Formula	Space group	System	Method	Remark	Result	expt.
monoclinic Mg2GeO2Se2	Cm	-	PBEsol	-	theoretical Eg (direct) 0.699 eV	-
MgSnZn2O4	P-42m	at 4 GPa	PBE0@PBE	-	theoretical bandgap energy 2.09 eV	-
hexagonal Ba2H3NO6	P-62m	-	PBE	without LO-TO splitting	top zone-centre optical mode 3693 1/cm	-
monoclinic LuScSi2O7	C2	-	AM05	-	theoretical Eg (direct) 4.811 eV	-
ordered GaSe0.5S0.5	-	nanosheet, biaxial in-plane strain ε = +2%	HSE03	-	theoretical bandgap energy 2.64 eV	-
trigonal CoAgAl	P3m1	biaxial ε∥ = +0.8%, (0001) plane	PBE	-	density of states within about 0.2 eV of the Fermi energy 0.745 states/eV per atom; average Fermi velocity 3.182 10⁵ m/s; spin polarization near EF -45.57 %; maximum site-projected spin moment 1.121 Bohr magnetons; E_strain 1.077 meV per atom; average in-plane normal stress (+ tensile, − compressive) 1.666 GPa	-
Cd2Zn2S3Se	P3m1	-	Stillinger-Weber (force field)	-	G_VRH 36.61 GPa; VRH Young's modulus 94.28 GPa; C11 125.5 GPa; C12 50.13 GPa; C13 45.71 GPa; C33 131.6 GPa	-
orthorhombic NbWMo3	Fmm2	biaxial ε∥ = +1%, (001) plane	PBEsol	-	longest Mo bond length in the first coordination shell 3.201 Å; lattice strain Δd/d0 of the (001) planes -0.910 %	-
monoclinic Li2FeSi2O6	C2/c	-	PBE+U	-	unit cell dimension a 5.913 Å; b 9.762 Å; cell parameter along the c axis 9.274 Å; conventional-cell β 90.70 degrees	-
hexagonal AgRu	P-6m2	-	PW91	-	density of states within about 0.4 eV of the Fermi energy 1.325 states/eV per atom	-
monoclinic Zn3P2O8	C2/c	+1.6% axial strain in the [010] direction	PBE	-	unit cell dimension a 8.299 Å; b 5.754 Å; cell parameter along the c axis 15.49 Å; ρ 3.578 g/cm^3; average nearest-neighbor distance 1.637 Å; minimum first-shell distance around Zn 1.921 Å	Zn3P2O8 (C2/c): a = 8.14, b = 5.63, c = 15.04 Å (on the paper's own axes); unstrained Zn3P2O8 (monoclinic, C2/c): density = 3.83 g/cm³
TiO2	C2221	-	LDA	-	frequency of the lowest Γ-point optical mode (negative values denote imaginary frequencies) 36.14 1/cm	-
cubic Sr2HfGeO6	Fm-3m	fixed Sr2HfSnO6 cell	HSE06	-	theoretical bandgap energy 4.57 eV	-
tetragonal SnPbO2	P4mm	-	HSE06	-	theoretical Eg (direct) 2.429 eV	-
Nb5Mn5Si6	P31m	at 2 GPa	PBE	-	theoretical bandgap energy 0.00 eV	-
orthorhombic tridymite (SiO2)	C2221	+2% biaxial strain in the (001) plane	PBEsol	-	longest O bond length in the first coordination shell 1.620 Å; lattice strain Δd/d0 of the (001) planes 0.224 %	-
K2NaMn2F7	I4/mmm	-	PBE+U	-	theoretical Eg sampled on the k-grid (possibly larger than the full-zone gap, set to 0 when less than 0.1 eV) 3.34 eV	-
monoclinic In2AlGaN4	Cm	biaxial ε∥ = -0.5%, (100) plane	PBEsol	-	longest Ga bond length in the first coordination shell 2.011 Å; lattice strain Δd/d0 of the (100) planes 0.333 %	-
hexagonal ordered Hf0.375Zr0.625N	P-6m2	P-6m2 atomic arrangement with 38% mixed pairs	LDA	-	E_f -2.15 eV per atom	-
cadmium difluoride (CdF2)	-	nanosheet	WC	-	theoretical Eg (direct) 3.824 eV	-
rhombohedral MgRuO3	R-3	fixed MgFeO3 cell	PBE	-	net spin moment 0.08 μ_B/atom	-
tetragonal HfTaC2	P4/mmm	-	PBEsol	-	E_f -0.87 eV per atom	-
spinel cadmium aluminum sulfide	-	-	PBEsol	-	E_f -1.00 eV per atom	-
Al2AsP	P3m1	P3m1 order with 33% unlike pairs	PBE	doubtful: it includes the strain energy of another functional's geometry	energy measured from that of the P3m1 ordering with an unlike-pair fraction of 17% 0.036 meV per atom	-